Simulation summary

Task: estimate the DFT (r2SCAN) result for cubic MgY$_3$C [Pm$\bar{3}$m] (at the lattice parameters of MgY$_3$O).
Answer: calculated bandgap energy 0.00 eV

Task: estimate the hybrid DFT (HSE06) result for V2Nb5 [R-3m].
Answer: calculated bandgap energy 0.00 eV

Q: What does DFT (r2SCAN) give for tetragonal ordered Cd$_{0.4}$Zn$_{0.6}$Te [I$\bar{4}$m2] (at the lattice parameters of Mg$_2$Zn$_3$Te$_5$)?
A: The calculated bandgap energy is 1.49 eV.
Experimentally, Cd0.4Zn0.6Te (alloy, zinc blende, F-43m) has an optical gap of 1.7 eV (film, direct; thermally evaporated, annealed at 400 C in Ar, UV-VIS-NIR spectroscopy).

Q: What does DFT (r2SCAN) give for orthorhombic SrPtGe$_3$ [Fmm2]?
A: The calculated bandgap energy is 0.00 eV.
As measured, SrPtGe3 (BaNiSn3 type, I4mm) has a band gap of 0 eV (a metal, no gap).

Q: What does hybrid DFT (HSE06) give for Cu2CdIn2Se3S2 [Cm]?
A: The calculated bandgap energy is 0.96 eV.

Q: What does GW (G0W0@PBEsol) give for tetragonal ordered Ca$_{0.25}$Sr$_{0.75}$S [P4/mmm]?
A: The calculated bandgap energy is 3.94 eV.

Task: estimate the DD-RSH-CAM result for tetragonal ordered Ge$_{0.125}$Si$_{0.875}$C [P$\bar{4}$m2].
Answer: calculated bandgap energy 2.48 eV

Q: What does vdW-DF-cx give for VRu2Zn [P4/mmm] (-1.5% uniaxial strain along [110], other dimensions held)?
A: The calculated bandgap energy is 0.00 eV.

Q: What does hybrid DFT (HSE06) give for orthorhombic CuAuSb$_4$ [Fdd2]?
A: The calculated bandgap energy is 0.00 eV.

Q: What does sX-LDA give for trigonal Be$_3$Hg$_2$ZnS$_6$ [P3m1] (-3.6% isotropic strain within the (0001) plane)?
A: The calculated bandgap energy is 0.39 eV.

Task: estimate the optB86b-vdW result for MoPt2Au2 [P-3m1] (+1% uniaxial strain along [1-100]).
Answer: calculated bandgap energy 0.00 eV

Task: estimate the DFT (r2SCAN) result for rhombohedral ordered CdSe$_{0.6}$Te$_{0.4}$ [R3m] (+1.5% uniaxial deformation along [0001]).
Answer: calculated bandgap energy 0.53 eV
Experiment gives CdSe0.6Te0.4 (hexagonal, P63mc) a band gap of 1.55 eV (film, optical absorption).

Q: What does DFT (r2SCAN) give for tetragonal Hf$_2$Nb$_2$N$_3$ [I4/mmm]?
A: The calculated bandgap energy is 0.00 eV.

Task: estimate the hybrid DFT (HSE06) result for Ti2VNi [P4/mmm].
Answer: calculated bandgap energy 0.00 eV

Q: What does r2SCANh give for orthorhombic MgPb$_2$S$_3$ [Immm]?
A: The calculated bandgap energy is 1.33 eV.

Q: What does r2SCAN+SOC give for orthorhombic LaSc$_2$AlN$_4$ [Pmmm]?
A: The calculated bandgap energy is 0.00 eV.